First-principles data

Q: What does PBEsol give for MnCoNi6 in P4/mmm (+1.6% biaxial strain in the (001) plane, other dimensions held)?
A: The net magnetization is 1.15 μB/atom.

Q: What does PET-OMat-S (machine-learned potential) give for HfTiNb2Si4 in Pm?
A: The average volume per atom is 15.7 Å^3/atom.

Task: estimate the r²SCAN result for trigonal yttrium oxyfluoride (initialized in the C2/m phase).
Answer: ΔE (vs. P4/nmm phase) -16.89 meV/atom

Task: estimate the MACE-MPA-0+D3(BJ) (machine-learned potential) result for wurtzite cadmium selenide in P63mc (ε_[11-20] = +1.5%, uniaxial).
Answer: lowest optical phonon frequency at Γ (imaginary shown as negative) 29.72 cm^-1

Task: estimate the PBE result for RuCuAg in I4mm (+1.5% biaxial strain in the (110) plane, other dimensions held).
Answer: average DOS within approximately ±0.2 eV of the Fermi level 0.923 states/eV per atom and mean Fermi speed 3.846 10⁵ m/s

Task: estimate the PBE+D3(BJ) result for BiSbSe3 in Pnma.
Answer: calculated bandgap energy 0.73 eV

Q: What does r2SCAN+D3(BJ)-ATM give for cadmium chloride in R-3m?
A: The lowest optical phonon frequency at Γ (imaginary shown as negative) is 133.7 cm^-1, the orientationally averaged electronic relative permittivity εr,∞ is 3.240, the isotropically averaged refractive index n(λ → ∞) is 1.800 and the signed birefringence (nε − nω) is -0.152.
In the lab, it shows a refractive index of 1.85 (at 589 nm, middle principal value).

Task: estimate the PBEsol result for As2Ca2OSr2 in Imm2 (lattice parameters set to Sr2Ca2Sb2O values).
Answer: mean nearest-neighbor separation 2.705 Å and avg. NN distance at the As site (9 neighbors) 3.354 Å

Q: What does PBEsol give for FeNi6Pt in Pmm2 ((001)-plane biaxial strain: -1.5%, cell clamped out of plane)?
A: The average DOS within approximately ±0.2 eV of the Fermi level is 1.260 states/eV per atom, the DOS spin polarization near EF is -71.62 % and the largest atomic spin magnetic moment is 2.944 μ_B.

Task: estimate the PBE result for HgAl2Te4 in I-4.
Answer: average volume per atom 33.8 Å^3/atom

Task: estimate the PBE result for GePb3 in P-4m2 (P = 1 GPa).
Answer: average DOS within approximately ±0.2 eV of the Fermi level 0.300 states/eV per atom

Task: estimate the r²SCAN result for As3RbZn4 in P4/mmm (under biaxial strain of +0.75% in the (001) plane).
Answer: calculated bandgap energy 0.20 eV
Experiment gives unstrained As3RbZn4 (P4/mmm) a band gap of 0.58 eV (polycrystal, Arrhenius fit of intrinsic resistivity above 595 K).

Q: What does PBE give for hafnium nitride in P63/mmc (under biaxial strain of -2% in the (0001) plane)?
A: The strain perpendicular to the (0001) plane is 1.020 %.

Q: What does PBEsol give for ordered HgS0.5Te0.5 in R-3m (P = 3 GPa)?
A: The average DOS within approximately ±0.2 eV of the Fermi level is 0.514 states/eV per atom, the mean Fermi speed is 6.441 10⁵ m/s and the enthalpy with the P4/nmm phase taken as zero is 0.700 meV/atom.

Task: estimate the PET-OMat-S (machine-learned potential) result for CCrNbSi in R3m.
Answer: c11 245.4 GPa, c12 133.2 GPa, c13 141.1 GPa, c33 267.9 GPa and c44 -3.75 GPa

Q: What does PBE give for D022 NbPd3 (lattice parameters set to NbAl3 values) (remark: doubtful)?
A: The ρλ figure of merit for c-axis transport is 29.50 10⁻¹⁶ Ω m².

Task: estimate the SevenNet-l3i5 (machine-learned potential) result for AgGaMg2S4 in Pmn21.
Answer: ΔHf -0.97 eV per atom

Q: What does AM05 give for Ca2O6PbSn in I4/m (P = 6 GPa) (remark: doubtful)?
A: The hole conductivity effective mass (directional harmonic mean) is 1.515 mₑ.

Q: What does PBE give for S4Se2Sn3 in P-3m1?
A: The calculated smallest direct gap is 1.118 eV.

Q: What does PET-OMAD-S (machine-learned potential) give for tin nitride in P31c?
A: The ΔHf is 0.20 eV per atom.

Task: estimate the CHGNet 0.3.0 (machine-learned potential) result for fergusonite LaNbO4 in C2/c (+1.5% biaxial strain in the (001) plane).
Answer: elastic strain energy 1.051 meV/atom and average in-plane stress (σxx + σyy)/2 (tensile > 0) 1.096 GPa

Task: estimate the PBE result for tetragonal PbTiO3 in P4mm (remark: doubtful: it relaxed to a cell whose proportions differ from the given one's by over 8%).
Answer: calculated bandgap energy 1.88 eV

Task: estimate the PBEsol result for Hf2O8TiZr in Pmm2 (P = 1.5 GPa).
Answer: calculated bandgap energy 2.72 eV

Q: What does CHGNet 0.3.0 (machine-learned potential) give for ordered CdS0.5Se0.5 in P-4m2?
A: The bulk modulus is 48 GPa.

Q: What does PBE give for olivine-type lithium manganese arsenate (ε_[001] = +0.5%, uniaxial) (remark: not the ground state)?
A: The conduction-band effective mass is 0.42 mₑ.

Q: What does PBEsol give for GaSn4 in Ccce?
A: The ΔHf is 0.03 eV per atom.

Q: What does r2SCAN+rVV10 give for ZnSn3O4 in Pmm2 (at 4.5 GPa)?
A: The calculated bandgap energy is 0.00 eV.

Task: estimate the MACE-MPA-0 (machine-learned potential) result for LaO4ScSr in I4mm.
Answer: lowest optical phonon frequency at Γ (imaginary shown as negative) -76.88 cm^-1

Q: What does PBEsol give for CaNi2P2 in I4/mmm (lattice parameters set to LaNi2P2 values)?
A: The ρλ figure of merit for c-axis transport is 10.79 10⁻¹⁶ Ω m².

Q: What does LDA give for CdI2-type titanium ditelluride?
A: The average DOS within approximately ±0.2 eV of the Fermi level is 0.479 states/eV per atom and the mean Fermi speed is 4.615 10⁵ m/s.

Task: estimate the r²SCAN result for hafnium oxide in I4/m (remark: doubtful: it includes the strain energy of another functional's geometry).
Answer: ΔHf -3.65 eV per atom
In the lab, HfO2 (phase not stated) shows a formation enthalpy of -1120 kJ/mol (298 K).

Q: What does PET-OMat-S (machine-learned potential) give for Cu3Ni in Cmmm (under biaxial strain of -2.4% in the (100) plane)?
A: The average volume per atom is 11.2 Å^3/atom.